Simulation summary

tetragonal MnNaK2Cl6 (I4/m), neutral Cl(i) defect, 30-atom cell / DFT-r2SCAN (remark: doubtful) / net spin moment of the cell 11 μB
scheelite-type scandium orthovanadate, (001)-oriented surface, 5.3 Å film / SevenNet-0+D3(BJ) (machine-learned potential) / surface energy 0.69 J/m²
trigonal Al8Zr3Y (P3m1), Ti(Zr) defect (next to 12 Al, 3 Y and 1 Zr), 16.7% Ti / TM / density of states within about 0.4 eV of the Fermi level 0.439 states/eV per atom
orthorhombic ordered Ge0.5Si0.5O2 (Pmmm), S(O) defect (next to 3 Ge), 1 in 32 / DFT-PBEsol / substitution energy 6.48 eV
orthorhombic Ga3IrLa (Fmm2) / DFT-PBEsol / volume 19.4 Å³ per atom
monoclinic PtHf2Se4Te2 (Cm) / TASK (remark: doubtful) / electron effective mass 1.85 electron masses
hexagonal AlNbZrC (P-6m2), (11-20)-oriented surface, 4.8 Å film / DFT-PBEsol / density of states within about 0.2 eV of the Fermi level 0.646 states/eV per atom
hexagonal Pb3Ca5 (P6_3/mcm), (10-11)-oriented surface, 10.4 Å film / DFT-PBEsol (remark: doubtful: the gap is so narrow that the bands may be crossed or inverted) / calculated smallest direct gap 0.124 eV
Zr3O, (10-10) film, about 8 Å thick, with N for the outermost O / DFT-HSE06 (remark: doubtful: this k-mesh is coarse for a metal) / work function 3.03 eV
AlCu2Ca, (11-20) surface slab, about 10 Å thick, with Sn for the outermost Al / vdW-DF-cx / calculated band gap 0.00 eV
tetragonal Al2ZnGeN4 (I-42m), Ag(Zn) defect, 1 in 5 / r2SCAN+D3(BJ) / substitution energy 3.96 eV
monoclinic lanthanum orthoniobate, Ru(Nb) defect, 25% Ru / optB88-vdW / calculated widest gap near the Fermi level 1.294 eV / calculated gap between filled and empty levels 0.085 eV; vs experiment: LaNbO4 (C2/c): optical gap = 4.35 eV (from a fit that allows for excitons, at an unstated temperature, by diffuse reflectance, on a powder)